Calculated properties

compound; space group; system; method; remark; result; experiment
Hf2Ti3Si4; P41212, tetragonal; (211) face; DFT-r2SCAN; -; surface energy 2.3 J/m²; -
Fe4Ni; R-3m; -; DFT-r2SCAN; -; bulk modulus 180 GPa; Fe0.8Ni0.2 (alloy, ε (hcp), P63/mmc): bulk modulus = 171.8 GPa (high-pressure phase, extrapolated to zero pressure, diamond-anvil XRD)
hexagonal TiB2; -; (10-11) face; the study of adsorption in HSE06 (starting from r²SCAN's structures); -; adsorption energy of O by HSE06 -2.044 eV; -
TaMn2B4; Immm, orthorhombic; -; DFT-r2SCAN; -; "elongation of the equilibrium shape 1.01; flatness of the equilibrium shape 1.123; share of the equilibrium shape on its main form of face 53 %; mean surface energy of the equilibrium shape 2.47 J/m²; formation energy of a 5 nm particle -0.421 eV per atom; sphericity of the equilibrium shape 0.91"; -
HoMnO4; I41/amd, tetragonal; -; r²SCAN+rVV10; -; "density-of-states mass of the electrons 4.15 mₑ; density-of-states mass of the holes 3.96 mₑ; electrons' least distance to the next band, among the states near their edge 0.53 eV; electron mass in the lightest direction 1.87 mₑ; electron mass in the heaviest direction 6.13 mₑ; distance from the electrons' edge to the other spin's 0.00 eV"; -
Sc5Ge2Sb2; Cmce, orthorhombic; -; r²SCAN+rVV10; the magnetic order is undecided; magnetic moment 0.1 μB per atom; -
Cu3Ag4; I4/mmm, tetragonal; -; r²SCAN+rVV10; -; "density 10.16 g/cm³; energy above competing phases 53 meV/atom; cohesive energy 3.53 eV/atom; states at Fermi level 0.28 per eV per atom"; -
Sc4Ti3SnO14; R-3m, rhombohedral; (10-17) face; DFT-r2SCAN; perhaps lowered by a distortion; surface energy 1.0 J/m²; -
NiVTe2; Pmna, orthorhombic; -; r²SCAN+rVV10; another defect is cheaper; energy of the cheapest swap of two unlike atoms 1.47 eV; -
SrCa3Ni4(SO4)8; C2, monoclinic; -; HSEsol; the magnetic order is undecided; "largest atomic moment 1.73 μB; magnetisation 0.00 T; lead of parallel spins over the best other order -2 meV per magnetic atom"; -
Ni5IrIn3Pb3; Pmm2; -; DFT-r2SCAN; -; "density 10.98 g/cm³; energy above competing phases 58 meV/atom; cohesive energy 3.88 eV/atom; states at Fermi level 0.53 per eV per atom"; -
MgHg2CdTe4; I-42m, tetragonal; H interstitial defect (H_i); r²SCAN+rVV10, against HSE06's band edges; -; "defect's deepest level, from the nearer band edge 0.03 eV; defect's donor level, below the conduction-band bottom 0.03 eV; defect's acceptor level, above the valence-band top 1.08 eV; formation energy of interstitial H⁺ at the valence-band top 0.87 eV"; -
CrIrO4; I41md, tetragonal; -; DFT-r2SCAN; -; "density 8.41 g/cm³; energy above competing phases 5 meV/atom; cohesive energy 5.24 eV/atom; states at Fermi level 0.32 per eV per atom"; -
Ag2MgSiSe4; I-42m, tetragonal; neutral Se-site vacancy (V_Se), Se-rich; r²SCAN+rVV10; -; formation energy 2.3 eV; -
tetragonal perovskite SrSnO3; -; -; DFT-HSE06; -; calculated band gap 3.5 eV; SrSnO3 (perovskite, Pnma): optical gap = 4.06 eV
spinel CdCr2O4; Fd-3m, cubic; -; r²SCAN+U; -; "density 5.81 g/cm³; energy above competing phases -42 meV/atom"; density = 5.89 g/cm³ (spinel, X-ray density)
OsNb15N20; Cm, monoclinic; -; DFT-r2SCAN; -; magnetic moment 0.0 μB per atom; -
Ga2TeS2; I41md, tetragonal; -; GLLB-SC; -; calculated excess of the least direct gap over the band gap in GLLB-SC 0.07 eV; -
WPd3; I4/mmm, tetragonal; (213) face; DFT-r2SCAN; -; work function 4.8 eV; -
Na2Mo3Te3O16; C2, monoclinic; -; r²SCAN+rVV10; -; volume 14 Å³ per atom; volume = 13.95 Å³/atom (153 K, diffraction)
Ti4NiSi4; Pnma; -; DFT-r2SCAN; -; "density 4.68 g/cm³; energy above competing phases 93 meV/atom; cohesive energy 5.40 eV/atom; states at Fermi level 0.52 per eV per atom"; -
Sr5Cd3; I4/mcm, tetragonal; (001) face; RPBE; -; adsorption energy of H by RPBE -0.46 eV; -
ilmenite-type ZnTiO3; R-3; interstitial F; the study of a defect (r²SCAN, against HSE06's band edges); -; "defect's formation energy in mid-gap, under the growth that favours it 2.36 eV; interstitial's formation energy in mid-gap, from its element -0.44 eV"; -
LaSbOSe2; P4/nmm, tetragonal; -; optB86b-vdW; -; volume 24 Å³ per atom; -